DFT results

r2SCAN meta-GGA gives Cs2ZnF5 (space group P4/mmm) an a-axis length of 6.423 Å and a c of 4.138 Å.
HSE06 hybrid DFT gives tellurium at the iodine position (3-fold site) in SrI2 (space group Pbca) (sublattice concentration 1/16) an a-axis length of 8.029 Å, a cell parameter along the b axis of 15.61 Å, a c of 8.251 Å, an average distance from the impurity site to the 3 nearest atoms of 3.346 Å and a ΔV_atom/V_atom of 0.209 %.
r²SCAN+rVV10 predicts that iodine at the tellurium position (site 1 of 4) in Mo2TiWTe8 (space group P-6m2) (sublattice concentration 1/24) has an a-axis length of 3.597 Å, a c of 28.05 Å, an average distance from the impurity site to the 3 nearest atoms of 2.768 Å and a ΔV_atom/V_atom of -0.073 %.
DFT (PBEsol) predicts that Eu substituting for Sr in SrCuAl2 (space group R-3m) (1 in 8) has an a-axis length of 4.216 Å, a c of 17.24 Å, an average distance from the impurity site to the 20 nearest atoms of 3.724 Å and a ΔV_atom/V_atom of -1.092 %.
r2SCAN meta-GGA gives Ta5B2Si (space group Fmmm) an a-axis length of 8.787 Å, a cell parameter along the b axis of 8.791 Å and a c of 11.55 Å.
rVV10 predicts that BiSb5S2Te7 (space group P1) has an a-axis length of 4.312 Å, a cell parameter along the b axis of 10.41 Å and a c of 11.41 Å.
r2SCAN meta-GGA predicts that a 2D sheet of At2Br has an a-axis length of 4.735 Å, a cell parameter along the b axis of 12.77 Å and a thickness between the outermost atoms of 4.201 Å.
r2SCAN meta-GGA gives oxygen at the carbon position in Sn2Si7C (space group R3m) (sublattice concentration 1/4) an a-axis length of 3.886 Å, a c of 47.57 Å, an average distance from the dopant site to its nearest neighbor of 1.704 Å and a ΔV_atom/V_atom of 0.786 %.
r2SCAN meta-GGA gives indium at the tin position (7-fold site) in Sn2Pt3 (space group Cmcm) (sublattice concentration 1/12) an a-axis length of 3.835 Å, a cell parameter along the b axis of 12.58 Å, a c of 7.834 Å, an average distance from the impurity site to the 7 nearest atoms of 2.730 Å and a ΔV_atom/V_atom of -0.046 %.
r²SCAN+D3(BJ) gives antimony at the tin position (site 4 of 4) in ordered SnS1.5Se0.25Te0.25 (space group P3m1) (sublattice concentration 1/16) an a-axis length of 3.734 Å, a c of 24.35 Å, an average distance from the impurity site to the 6 nearest atoms of 2.660 Å and a ΔV_atom/V_atom of 0.299 %.
r2SCAN meta-GGA gives Cu3AgLa2As4 (space group P-4m2) an a-axis length of 4.422 Å and a c of 9.872 Å.
r2SCAN meta-GGA predicts that Co2Y2Mg3 (space group Cmmm) has an a-axis length of 3.692 Å, a cell parameter along the b axis of 20.95 Å and a c of 3.902 Å.
r2SCAN meta-GGA predicts that Cd substituting for Si in beta-Si3N4 (space group P63/m) (1 in 18) has an a-axis length of 7.657 Å, a c of 2.945 Å, an average distance from the impurity site to the 4 nearest atoms of 2.076 Å and a ΔV_atom/V_atom of 3.628 %.
r2SCAN meta-GGA predicts that ruthenium at the gallium position in GaInO3 II (sublattice concentration 1/6) has an a-axis length of 3.350 Å, a c of 12.05 Å, an average distance from the impurity site to the 5 nearest atoms of 2.035 Å and a ΔV_atom/V_atom of 1.809 %.
r2SCAN meta-GGA predicts that Cu2Pd (space group I4/mmm) has an a-axis length of 2.920 Å, a c of 8.881 Å, a D_calc of 10.24 g cm⁻³, a mean nearest-neighbor separation of 2.496 Å and a minimum distance between any two atoms of 2.449 Å.
r2SCAN meta-GGA predicts that Co2VGe (space group I4/mmm) has an a-axis length of 4.047 Å, a c of 5.723 Å, a D_calc of 8.552 g cm⁻³, a mean nearest-neighbor separation of 2.478 Å and an average distance from V to its 8 nearest neighbors of 2.478 Å.
r2SCAN meta-GGA gives carbon at the nitrogen position (site 1 of 4) in Zr6HfN7 (space group I4/mmm) (14.3% C doping) an a-axis length of 3.249 Å, a c of 32.18 Å, an average distance from the impurity site to the 6 nearest atoms of 2.292 Å and a ΔV_atom/V_atom of 1.201 %.
Experiment gives FeGa3 (P42/mnm) a = 6.267, c = 6.56 Å (tetragonal, powder XRD). r2SCAN meta-GGA gives FeGa3 (space group P42/mnm) an a-axis length of 6.185 Å and a c of 6.494 Å.
r2SCAN meta-GGA gives zinc at the copper position in Cu3Ti (space group P63/mmc) (sublattice concentration 1/18) an a-axis length of 5.359 Å, a c of 4.176 Å, an average distance from the impurity site to the 12 nearest atoms of 2.648 Å and a ΔV_atom/V_atom of 0.744 %.
r2SCAN meta-GGA predicts that In3Rh2Sc3 (space group P-62m) has an a-axis length of 7.452 Å and a c of 3.276 Å.
r2SCAN meta-GGA gives In9Zr2 (space group P-3m1) an a-axis length of 6.256 Å and a c of 7.802 Å.
r2SCAN meta-GGA predicts that scandium at the titanium position in PtCoWTi (space group Pmmm) (sublattice concentration 1/8) has an a-axis length of 3.689 Å, a cell parameter along the b axis of 3.856 Å, a c of 3.970 Å, an average distance from the impurity site to the 12 nearest atoms of 2.766 Å and a ΔV_atom/V_atom of 0.898 %.
r²SCAN+D3(BJ) gives silicon at the sulfur position in tungstenite (WS2) (space group P63/mmc) (sublattice concentration 1/16) an a-axis length of 3.184 Å, a c of 12.20 Å, an average distance from the impurity site to the 3 nearest atoms of 2.454 Å and a ΔV_atom/V_atom of -0.720 %.
r2SCAN meta-GGA predicts that In substituting for Sn in Sn2Si3C2Ge3 (space group C2) (1 in 6) has an a-axis length of 11.33 Å, a cell parameter along the b axis of 5.276 Å, a c of 8.210 Å, an average distance from the dopant site to its nearest neighbor of 2.267 Å and a ΔV_atom/V_atom of -0.119 %.
r2SCAN meta-GGA gives cobalt at the rhodium position in Al3PdRh2Zr3 (space group P31m) (sublattice concentration 1/6) an a-axis length of 7.197 Å, a c of 3.441 Å, an average distance from the impurity site to the 9 nearest atoms of 2.707 Å and a ΔV_atom/V_atom of -0.938 %.
r2SCAN meta-GGA gives chlorine at the sulfur position (4-fold site) in Zr5S8 (space group R-3m) (sublattice concentration 1/32) (remark: doubtful: the cells may differ in a second way, such as a distortion that only some of them made, so their differences needn't come from the stated change) an a-axis length of 7.307 Å, a c of 18.06 Å, an average distance from the impurity site to the 4 nearest atoms of 2.802 Å and a ΔV_atom/V_atom of 1.118 %.
r2SCAN meta-GGA gives gallium at the germanium position in TiGeO4 (space group Cmmm) (sublattice concentration 1/4) an a-axis length of 6.414 Å, a cell parameter along the b axis of 6.419 Å, a c of 2.913 Å, an average distance from the impurity site to the 6 nearest atoms of 1.970 Å and a ΔV_atom/V_atom of 1.119 %.
r2SCAN meta-GGA predicts that tin at the indium position in InRhIrTi (space group I-4m2) (sublattice concentration 1/8) has an a-axis length of 4.202 Å, a c of 7.061 Å, an average distance from the impurity site to the 12 nearest atoms of 2.817 Å and a ΔV_atom/V_atom of 0.038 %.
r2SCAN meta-GGA gives Ga2YLa (space group P4/mmm) an a-axis length of 3.668 Å, a c of 7.341 Å, a D_calc of 6.176 g cm⁻³, a mean nearest-neighbor separation of 3.129 Å and a minimum distance between any two atoms of 3.078 Å.
r2SCAN meta-GGA gives In4MnCaS8 (space group R3m) (remark: not the ground state) an a-axis length of 7.787 Å and a c of 18.87 Å.
r2SCAN meta-GGA gives Rh substituting for Nb in LaNbO4 (space group I41/a) (1 in 8) an a-axis length of 5.398 Å, a c of 11.65 Å, an average distance from the impurity site to the 4 nearest atoms of 1.843 Å and a ΔV_atom/V_atom of -0.067 %.
r2SCAN meta-GGA predicts that Ta substituting for Ge in α-cristobalite GeO2 (space group P41212) (1 in 8) has an a-axis length of 5.146 Å, a c of 7.210 Å, an average distance from the impurity site to the 4 nearest atoms of 1.850 Å and a ΔV_atom/V_atom of 8.092 %.